DFT results

Q: What does DFT-PBEsol give for HfNbC2 [P4/mmm, #123]?
A: The bulk modulus is 284 GPa.

Task: estimate the DFT-PBEsol result for WSi [Pm-3m].
Answer: bulk modulus 250 GPa

When NiAl (Pm-3m) at ambient pressure is measured, the bulk modulus is 158 GPa.
Task: estimate the DFT-PBEsol result for CsCl-type NiAl (at 2.5 GPa).
Answer: bulk modulus 185 GPa

Q: What does DFT-PBEsol give for ordered CdS0.5Te0.5 [P-4m2, #115] (+1.5% biaxial strain in the (001) plane)?
A: The bulk modulus is 48 GPa.

Task: estimate the DFT-PBEsol result for Sr3Ga3SiGe2H3 [R3].
Answer: bulk modulus 53 GPa

Task: estimate the DFT-PBEsol result for MgPb3S4 [Pm-3m, #221].
Answer: bulk modulus 62 GPa

As measured, BP (F-43m) has a bulk modulus of 175 GPa (polycrystal, 298 K).
Task: estimate the DFT-PBE result for zinc-blende BP.
Answer: bulk modulus 162 GPa

Q: What does MACE-MPA-0 (machine-learned potential) give for NiPtCu2 [I4/mmm, #139]?
A: The bulk modulus is 168 GPa.

Task: estimate the DFT-PBEsol result for Sc2GaN3 [Immm].
Answer: bulk modulus 213 GPa

Q: What does DFT-PBEsol give for SnPbSe2 [P4/mmm]?
A: The bulk modulus is 56 GPa.

Experiment gives AuZn (Pm-3m) a bulk modulus of 131.5 GPa (single crystal, from measured elastic constants).
Q: What does DFT-PBEsol give for B2 AuZn?
A: The bulk modulus is 146 GPa.

Q: What does DFT-PBEsol give for Ru2RhAg [P3m1]?
A: The bulk modulus is 242 GPa.

Q: What does DFT-PBEsol give for Ga3Sb2As [I-4m2]?
A: The bulk modulus is 56 GPa.

Q: What does DFT-PBEsol give for La4As3P [Pm-3m]?
A: The bulk modulus is 73 GPa.

Task: estimate the PET-OMat-S (machine-learned potential) result for TiSi3C4 [P-4m2].
Answer: bulk modulus 189 GPa

Q: What does PET-OMAD-S (machine-learned potential) give for YAuPb [F-43m, #216]?
A: The bulk modulus is 75 GPa.

Task: estimate the DFT-PBEsol result for ZrTaCN [P4/mmm, #123].
Answer: bulk modulus 297 GPa

Experiment gives SiC (phase not stated) at ambient pressure a bulk modulus of 227 GPa.
Q: What does DFT-PBEsol give for wurtzite SiC (at 2 GPa)?
A: The bulk modulus is 231 GPa.

Experimentally, ZnS (F-43m) has a bulk modulus of 77.1 GPa (sphalerite, 298 K, adiabatic, from single-crystal constants).
Task: estimate the DFT-PBEsol result for zinc-blende ZnS.
Answer: bulk modulus 79 GPa

In the lab, Re (hcp, P63/mmc) shows a bulk modulus of 360 GPa.
Task: estimate the DFT-r2SCAN result for face-centered cubic Re.
Answer: bulk modulus 389 GPa

Task: estimate the PET-OMat-S (machine-learned potential) result for Ti2TaWN2 [P4mm, #99].
Answer: bulk modulus 211 GPa

Task: estimate the DFT-PBEsol result for ordered Ga0.5Al0.5P [P3m1, #156] (+2% uniaxial strain along [0001]).
Answer: bulk modulus 81 GPa

Q: What does DFT-PBEsol give for ordered Ga0.5In0.5N [I-42d, #122]?
A: The bulk modulus is 159 GPa.

Task: estimate the DFT-PBEsol result for GaBP2 [P3m1, #156] (-1% biaxial strain in the (0001) plane).
Answer: bulk modulus 119 GPa